First-principles data

Ruddlesden–Popper O$_7$Sr$_3$V$_2$, uniaxial [100] strain of +3.6%
functional: r²SCAN
cell parameter along the c axis: 19.97 angstrom
density: 5.213 g cm⁻³
⟨d$_{NN}$⟩: 2.087 angstrom
minimum first-shell distance around Sr: 2.490 angstrom
distance from strontium to the furthest atom in its first coordination sphere: 2.765 angstrom
average transverse strain: -0.933 %
experimental value: unstrained O7Sr3V2 (I4/mmm): a = 3.839, c = 20.262 Å (single crystal, single-crystal diffraction)

Nb5WC3N3 (P3m1), -1.5% biaxial strain in the (10-10) plane
functional: r²SCAN
cell parameter along the c axis: 16.95 angstrom
density: 9.308 g cm⁻³
⟨d$_{NN}$⟩: 2.191 angstrom
minimum first-shell distance around W: 2.157 angstrom
distance from tungsten to the furthest atom in its first coordination sphere: 2.215 angstrom
strain component in the direction normal to (10-10): 0.974 %

C$_{18}$H$_4$Cl$_4$As$_4$S$_4$ (P-1), at a pressure of 2 GPa
functional: r²SCAN+D3(BJ)
remark: doubtful: two programs disagree under rVV10
cell parameter along the c axis: 9.864 angstrom

In6GaBi (P4/mmm), +1.5% biaxial strain in the (100) plane
functional: r²SCAN
cell parameter along the c axis: 9.064 angstrom
density: 7.559 g cm⁻³
⟨d$_{NN}$⟩: 3.241 angstrom
minimum first-shell distance around Ga: 3.183 angstrom
distance from gallium to the furthest atom in its first coordination sphere: 3.425 angstrom
strain component in the direction normal to (100): -1.853 %

TaTi (P4/nmm), under biaxial strain of -3% in the (100) plane
functional: r²SCAN
cell parameter along the c axis: 6.274 angstrom
density: 10.93 g cm⁻³
⟨d$_{NN}$⟩: 2.822 angstrom
minimum first-shell distance around Ta: 2.822 angstrom
distance from tantalum to the furthest atom in its first coordination sphere: 3.453 angstrom
strain component in the direction normal to (100): 4.410 %

GaMnTa (I4mm)
functional: PBEsol
remark: doubtful
cell parameter along the c axis: 8.851 angstrom

Pt5SSe8Te (P3m1), -1% biaxial strain in the (0001) plane
functional: r²SCAN+D3(BJ)
remark: doubtful
cell parameter along the c axis: 26.63 angstrom

BaAs2Cl8 (C2/m)
functional: r²SCAN+D3(BJ)
remark: doubtful
cell parameter along the c axis: 7.366 angstrom

Cs$_2$F$_4$O$_2$Te (I4/mmm), at a pressure of 3 GPa
functional: HSE06
cell parameter along the c axis: 9.665 angstrom
density: 4.739 g cm⁻³
minimum first-shell distance around F: 1.935 angstrom
distance from fluorine to the furthest atom in its first coordination sphere: 1.935 angstrom

MgSSe$_4$Zn$_4$ (R3m), under biaxial strain of +0.75% in the (10-10) plane
functional: r²SCAN
cell parameter along the c axis: 49.56 angstrom
density: 4.592 g cm⁻³
⟨d$_{NN}$⟩: 2.433 angstrom
minimum first-shell distance around Se: 2.454 angstrom
distance from selenium to the furthest atom in its first coordination sphere: 2.587 angstrom
strain component in the direction normal to (10-10): -0.622 %

B$_2$Fe$_3$ (P4/mbm), at a pressure of 1.5 GPa
functional: PBEsol
remark: doubtful
cell parameter along the c axis: 2.828 angstrom

PtSn$_2$Te$_6$ (P-3m1), under biaxial strain of -3.6% in the (10-10) plane
functional: r²SCAN+rVV10
cell parameter along the c axis: 17.58 angstrom
density: 7.786 g cm⁻³
⟨d$_{NN}$⟩: 2.859 angstrom
minimum first-shell distance around Te: 2.690 angstrom
distance from tellurium to the furthest atom in its first coordination sphere: 3.507 angstrom
strain component in the direction normal to (10-10): 2.825 %

Mg$_2$SSe (P-4m2), uniaxial [100] strain of -3%
functional: HSE06
cell parameter along the c axis: 5.914 angstrom
density: 2.749 g cm⁻³
⟨d$_{NN}$⟩: 2.479 angstrom
minimum first-shell distance around Se: 2.542 angstrom
distance from selenium to the furthest atom in its first coordination sphere: 2.551 angstrom
average transverse strain: 0.970 %

As$_2$BaZr (P6$_3$/mmc), under biaxial strain of +0.5% in the (10-10) plane
functional: r²SCAN
cell parameter along the c axis: 14.89 angstrom
density: 5.826 g cm⁻³
⟨d$_{NN}$⟩: 2.901 angstrom
minimum first-shell distance around As: 2.785 angstrom
distance from arsenic to the furthest atom in its first coordination sphere: 2.793 angstrom
strain component in the direction normal to (10-10): -0.412 %

CsF$_2$I (P6$_3$/mmc)
functional: HSE06
remark: doubtful: two programs disagree under PBEsol
cell parameter along the c axis: 12.88 angstrom

NbTe$_4$ (P4/mcc), under biaxial strain of -0.75% in the (100) plane
functional: r²SCAN
cell parameter along the c axis: 6.887 angstrom
density: 6.704 g cm⁻³
⟨d$_{NN}$⟩: 2.894 angstrom
minimum first-shell distance around Te: 2.890 angstrom
distance from tellurium to the furthest atom in its first coordination sphere: 2.974 angstrom
strain component in the direction normal to (100): 0.411 %
experimental value: unstrained NbTe4 (P4/mcc): a = 6.499, c = 6.837 Å (subcell of superstructure)